DFT results

- GeSiO4 (space group I-4): DFT (r2SCAN) theoretical direct band gap 5.65 eV
- AuSbI2Br2 (space group C2): hybrid DFT (HSE06) theoretical direct band gap 2.53 eV
- BeTe (space group F-43m): hybrid DFT (HSE06) theoretical direct band gap 4.49 eV; vs experiment: smallest direct gap = 4.1 eV (zinc blende, 300 K, optical reflection)
- BaZr(BO3)2 (space group R-3): DFT (r2SCAN) theoretical direct band gap 4.88 eV
- Rb2GeI2Br2 (space group Fmm2): hybrid DFT (HSE06) theoretical direct band gap 1.73 eV
- RbIn(CO3)2 (space group R-3): hybrid DFT (HSE06) theoretical direct band gap 5.86 eV, theoretical density 3.73 g/cm^3
- ramsdellite-type TiO2: hybrid DFT (HSE06) theoretical direct band gap 4.32 eV; vs experiment: TiO2 (anatase, I41/amd): smallest direct gap = 3.5 eV
- NaLi2Sb (space group Imm2): hybrid DFT (HSE06) theoretical direct band gap 1.45 eV
- BaCuP (space group P-6m2): DFT (r2SCAN) theoretical direct band gap 0.87 eV
- α-quartz-type AlPO4: hybrid DFT (HSE06) theoretical direct band gap 7.81 eV
- Rb2SnS2 (space group Pm): hybrid DFT (HSE06) theoretical direct band gap 2.59 eV
- PbZr(AsO4)2 (space group C2/m): hybrid DFT (HSE06) theoretical direct band gap 5.26 eV
- GePBr7 (space group R3m): hybrid DFT (HSE06) theoretical direct band gap 2.90 eV
- Cu6W5S10Br6 (space group Cm): hybrid DFT (HSE06) theoretical direct band gap 2.34 eV
- AcBiO2Se (space group Cm): hybrid DFT (HSE06) theoretical direct band gap 2.64 eV
- Ge(NH2)2 (space group P21): hybrid DFT (HSE06) theoretical direct band gap 3.95 eV
- BiInO4 (space group Cmmm): hybrid DFT (HSE06) theoretical direct band gap 0.73 eV
- Tl3TaO4 (space group P63): r2SCAN+rVV10 theoretical direct band gap 3.31 eV
- K2TeI6 (space group P21/c): hybrid DFT (HSE06) theoretical direct band gap 2.44 eV
- K2Pb(CO3)2 (space group R-3m): hybrid DFT (HSE06) theoretical direct band gap 4.81 eV, theoretical band gap with SOC 4.27 eV
- PtSeS (space group F-43m): hybrid DFT (HSE06) theoretical direct band gap 1.83 eV
- K2SiOTe2 (space group P21): hybrid DFT (HSE06) theoretical direct band gap 3.30 eV
- Na3Ag3P2 (space group R-3m): hybrid DFT (HSE06) theoretical direct band gap 1.05 eV
- Ca2MnH6 (space group Fm-3m): DFT (r2SCAN) theoretical direct band gap 0.56 eV
- BaZnB2O5 (space group C2): DFT (r2SCAN) theoretical direct band gap 4.62 eV
- Ca2LaAlO5 (space group P4mm): hybrid DFT (HSE06) theoretical direct band gap 4.65 eV
- Na2PdP2 (space group Cmcm): hybrid DFT (HSE06) theoretical direct band gap 1.06 eV
- CsHg2InF6 (space group I-4): hybrid DFT (HSE06) theoretical direct band gap 3.91 eV
- TaFeP (space group F-43m): hybrid DFT (HSE06) theoretical direct band gap 2.45 eV
- TiS3 (space group P21/m): hybrid DFT (HSE06) theoretical direct band gap 1.08 eV; vs experiment: band gap = 0.9 eV (77 K, photocurrent spectroscopy)
- La2MgGeO6 (space group R-3): hybrid DFT (HSE06) theoretical direct band gap 6.10 eV
- RbBr2F (space group P4/mmm): r2SCAN+rVV10 theoretical direct band gap 1.92 eV